| Formula | Space group | Case | Method | Remark | Result | observed |
|---|---|---|---|---|---|---|
| Cu6AlGe | Pmm2 | +2% biaxial strain in the (100) plane | PBEsol | - | density of states within about 0.2 eV of the Fermi level 0.285 states/eV per atom; energy relative to the unstrained cell 7.427 meV/atom; mean in-plane stress, positive in tension 4.646 GPa | - |
| SnCdO₂ | P4mm, No. 99 | - | LDA | - | volume 16.1 Å³/atom | - |
| SiC | P6₃/mmc, No. 194 | - | SCAN | - | calculated band gap 1.37 eV | SiC (4H, P63mc): band gap 3.26 eV (indirect) |
| W₄SeS₇ | Cm, No. 8 | biaxial ε∥ = -1.6%, (100) plane | PBE | doubtful | mean electron mass 0.45 m_e | - |
| MnFe₂Co₄Ni₅ | Pmmm, No. 47 | uniaxially strained by +3.6% along [001], zero transverse strain | vdW-DF | - | density of states within about 0.4 eV of the Fermi level 1.006 states/eV per atom; spin polarisation near the Fermi level -31.48 %; largest spin moment on one atom 2.858 μB | - |
| AlBAs₂ | I2₁2₁2₁, No. 24 | - | LAK | - | calculated band gap 1.56 eV | - |
| ScGa₂AlO₆ | Cm, No. 8 | - | PBE | - | volume 11.2 Å³/atom | - |
| Fe₂Ni | P3̄m1, No. 164 | biaxial ε∥ = -3.6%, (0001) plane | WC | - | net moment 1.85 μB/atom | - |
| SrRuO₃ | I4/mcm, No. 140 | uniaxially strained by +3% along [110], zero transverse strain | PBE | - | net moment 0.38 μB/atom | unstrained SrRuO3 (orthorhombic perovskite, Pnma): saturation moment per atom 0.32 μB (single crystal, magnetization) |
| TiCoBi | F4̄3m, No. 216 | in the ZrCoBi lattice | mBJ | doubtful | net moment 0.00 μB/atom | - |
| In₂Ga₆Te₃Se₅ | P3m1, No. 156 | +3.6% shear deformation between [11̄00] and [0001] | r2SCAN+D3(BJ) | - | energy relative to the unstrained cell 0.977 meV/atom; shear stress 0.272 GPa | - |
| GdYbAl₂O₆ | P3̄m1, No. 164 | - | PBEsol | - | lattice constant a 3.435 Å; lattice constant c 11.38 Å; density 6.857 g/cm³; mean distance to the nearest neighbour 1.929 Å; shortest distance from Al to its first shell of neighbours 1.804 Å; longest distance from Al to its first shell of neighbours 1.983 Å | - |